First-principles data

[r²SCAN] La3Tl (space group Pm-3m, cubic): mean atomic volume = 32.7 Å³/atom [lab value: volume 32.39 Å³/atom (diffraction)]
[r2SCAN+rVV10] Li2MgSnTe4 (space group I-4, tetragonal): mean atomic volume = 32.4 Å³/atom
[optB86b-vdW] Sr2CuO2Br (space group R-3m): mean atomic volume = 22.1 Å³/atom [lab value: volume 22.21 Å³/atom (diffraction)]
[r2SCAN+rVV10] Ba2HgTeO6 (space group I4/m, tetragonal): mean atomic volume = 15.0 Å³/atom
[r²SCAN] ThAs (space group Fm-3m): mean atomic volume = 27.2 Å³/atom [lab value: volume 26.62 Å³/atom (diffraction)]
[r²SCAN] CsCuSeO3 (space group P21/m, monoclinic): mean atomic volume = 19.9 Å³/atom
[r2SCAN+rVV10] antiperovskite La3InN (space group Pm-3m): mean atomic volume = 26.8 Å³/atom [lab value: volume 26.96 Å³/atom (diffraction)]
[r²SCAN] KNbTe2 (space group P63/mmc, hexagonal): mean atomic volume = 28.4 Å³/atom